Computed values

formula; symmetry; system; functional; remark; result; expt.
sodium thioarsenate; P-421c, #114; lattice parameters set to Na3AsSe4 values; PBE; -; hole effective mass (harmonic mean over directions) 1.275 m_e; -
RbCu4Te3; P4/mmm; -; PET-MAD-S 1.6 (machine-learned potential); -; "elastic constant C44 8.27 GPa; Poisson's ratio (Voigt–Reuss–Hill average) 0.390; speed of sound (longitudinal, polycrystalline) 2.832 km/s; polycrystalline transverse sound velocity 1.202 km/s; Debye temperature Θ_D from the average sound velocity 140.6 K"; -
Ir2Co5Ni; C2/m; -; PBEsol; -; volume 11.5 A^3/atom; -
NbRu2Al; P4/mmm, #123; sheared by +4.5% between the [110] and [001] axes; LDA (VWN); -; theoretical band gap E_g 0.00 eV; -
AlB5P6; Cm; -; GFN1-xTB (tight binding); -; volume 13.5 A^3/atom; -
CsCl-type TlBr; Pm-3m; -; r²SCAN; -; volume 31.9 A^3/atom; volume 31.52 Å³/atom (diffraction)
B2 AlRh; Pm-3m; -; MACE-MPA-0 (machine-learned potential); -; "speed of sound (longitudinal, polycrystalline) 6.548 km/s; polycrystalline transverse sound velocity 3.606 km/s; Debye temperature Θ_D from the average sound velocity 502.4 K"; -
corundum-type In2O3; R-3c; -2% biaxial strain in the (0001) plane; PBE; -; volume 13.0 A^3/atom; unstrained In2O3 (R-3c): volume 12.61 Å³/atom (diffraction)
Nb2Zr2N3; I4/mmm, #139; uniaxial strain ∥ [110]: +1.2%; PET-OMat-S (machine-learned potential); -; volume 13.0 A^3/atom; -
CrMn3Ge4; R3; -1.2% uniaxial strain along [0001]; PBE; -; "near-Fermi-level density of states (DOS, window half-width ≈ 0.2 eV) 0.724 states/eV per atom; DOS spin polarization near E_F 22.47 %; highest spin moment of any atom 2.075 Bohr magnetons; energy relative to the unstrained structure 0.961 meV per atom; stress along the uniaxial loading direction (positive for tension) -1.704 GPa"; -
Ca2PI; R-3m, #166; uniaxially strained by +2.4% along [11-20], zero transverse strain; PBE+D3(BJ); -; "hole effective mass (harmonic mean over directions) 0.671 m_e; energy relative to the unstrained structure 3.906 meV per atom; stress along the uniaxial loading direction (positive for tension) 1.786 GPa"; -
Zr3TiN4; R-3m, #166; -; PBE; -; near-Fermi-level density of states (DOS, window half-width ≈ 0.2 eV) 0.339 states/eV per atom; -
Al3P2As; P3m1, #156; -; B3LYP; -; theoretical lowest direct bandgap 3.719 eV; -
1T-PtSe2; P-3m1; -; r2SCAN+rVV10; -; volume 21.3 A^3/atom; volume 20.18 Å³/atom (diffraction)
yttrium monochloride; R-3m, #166; -; LDA; -; volume 25.7 A^3/atom; -
Sr2HfZrO6; P4/mmm, #123; -; PBE; doubtful: it includes the strain energy of another functional's geometry; heat of formation -3.34 eV per atom; -
GaSbSeTe2; -; 2D sheet; PBE; without LO-TO splitting; top zone-centre optical mode 195 cm⁻¹; -
Bi2Pd; I4/mmm, #139; (001)-plane biaxial strain: -1.2%; PBE+D3(BJ); -; relative change in the (001) interplanar spacing 1.572 %; -
lead titanate; R3m, #160; uniaxial strain ∥ [0001]: -1%; MACE-MPA-0 (machine-learned potential); -; volume 12.9 A^3/atom; unstrained PbTiO3 (P4mm): volume 12.68 Å³/atom (298 K, diffraction)
HfZrTi2O8; I-4, #82; (001)-plane biaxial strain: +1.2%; PBE; -; volume 11.1 A^3/atom; -
YLuTa2O8; C2, #5; uniaxially strained by +3% along [010], zero transverse strain; PBEsol; -; effective mass of electrons 1.39 m_e; -
InAlN2; R3m, #160; uniaxial strain ∥ [0001]: -1.6%; PBE; -; mean strain normal to the load axis 0.382 %; -
BaHgS2; R-3m, #166; -; SevenNet-l3i5 (machine-learned potential); -; lowest zone-center optical phonon frequency (negative if imaginary) 49.65 cm⁻¹; -
Hf4AlN3; P63/mmc, #194; -; MACE-MPA-0 (machine-learned potential); -; elastic constant C44 131.0 GPa; -
boron arsenide; P-6m2, #187; -; LDA; -; theoretical lowest direct bandgap 0.635 eV; BAs (F-43m): smallest direct gap 4.12 eV (298 K, ellipsometry)
cubic strontium zirconate; -; ε_biax = +3% in the (111) plane, all other strains zero; TPSS; -; hole effective mass (harmonic mean over directions) 1.341 m_e; -
GST124; R-3m, #166; -; LDA; -; near-Fermi-level density of states (DOS, window half-width ≈ 0.2 eV) 0.317 states/eV per atom; -
Cd2Mn3O8; C2/m, #12; lattice parameters set to Zn2Mn3O8 values; WC; -; net spin moment 0.69 Bohr magnetons per atom; -
SnGeS2; Cc, #9; -; PBEsol; doubtful: it includes the strain energy of another functional's geometry; configurational energy (Pmn21 ordering taken as zero) -3.625 meV per atom; -
SrMn2V2O8; R-3, #148; -; PBE+U; -; heat of formation -2.51 eV per atom; -
lithium carbonate; C2/m, #12; -; PBEsol; -; heat of formation -1.88 eV per atom; Li2CO3 (C2/c): formation enthalpy -1200 kJ/mol (thermochemical compilation)
rock-salt vanadium nitride; -; -; LDA; -; "near-Fermi-level density of states (DOS, window half-width ≈ 0.2 eV) 0.795 states/eV per atom; mean Fermi speed 4.630 10⁵ m/s; Voigt–Reuss–Hill shear modulus 184.5 GPa; E_VRH 473.5 GPa; elastic constant C11 736.4 GPa; elastic constant C12 177.7 GPa"; "shear modulus 142 GPa (NaCl type), Young's modulus 357 GPa (NaCl type); VN (Fm-3m): C11 533 GPa (film, line-focus acoustic microscopy), C12 135 GPa (film, line-focus acoustic microscopy)"